Computed values

According to HSE06 hybrid DFT, MoSi5C6 (space group P3m1) has a volume of 10.7 Å³/atom.

According to GGA-PBEsol, Cd3S2Se (space group Pmn21) has a volume of 25.8 Å³/atom.

According to HSE03, TlHgAs$_{3}$O$_{6}$ (space group R3, no. 146) has a volume of 20.0 Å³/atom.

According to optB88-vdW, LaKTe$_{2}$ (space group R$\bar{3}$m, no. 166) has a volume of 38.9 Å³/atom. Experimentally, it has a volume of 38.36 Å³/atom (diffraction).

According to rVV10, BSF (space group Amm2, no. 38) has a volume of 17.2 Å³/atom.

At the GGA-PBEsol level, IrGaS (space group Pmn21) shows a volume of 15.9 Å³/atom.

According to PET-OMat-S (machine-learned potential), TiSi$_{3}$C$_{4}$ (space group P$\bar{4}$m2, no. 115) (at 16 GPa) has a volume of 10.4 Å³/atom.

According to mBEEF, Ga$_{2}$CuAuO$_{4}$ (space group P$\bar{6}$m2, no. 187) (remark: doubtful: the cell isn't fully relaxed) has a volume of 11.5 Å³/atom.

According to mBEEF, intermetallic Zr2MoRh (space group P4/mmm) has a volume of 17.8 Å³/atom.

At the HSE06 hybrid DFT level, K2InI5 (space group C2) shows a volume of 51.6 Å³/atom.

According to GGA-PBEsol, PtCa$_{3}$O$_{4}$ (space group I4/mmm, no. 139) has a volume of 13.4 Å³/atom.

At the GGA-PBEsol level, VK$_{2}$Cl$_{3}$F (space group Immm, no. 71) (remark: not the ground state) shows a volume of 22.6 Å³/atom.

At the rVV10 level, BiOI (space group C2/m, no. 12) shows a volume of 27.3 Å³/atom. Measurements on BiOI (P4/nmm) find a volume of 24.34 Å³/atom (295 K, diffraction).

At the HSE06 hybrid DFT level, Au$_{4}$ScY (space group C2/m, no. 12) shows a volume of 19.6 Å³/atom.

At the r2SCAN meta-GGA level, Ni$_{2}$W (space group Immm, no. 71) (-1% biaxial strain in the (001) plane) shows a volume of 12.0 Å³/atom.

According to HSE06 hybrid DFT, NiY$_{2}$Mg (space group Cmmm, no. 65) has a volume of 23.6 Å³/atom.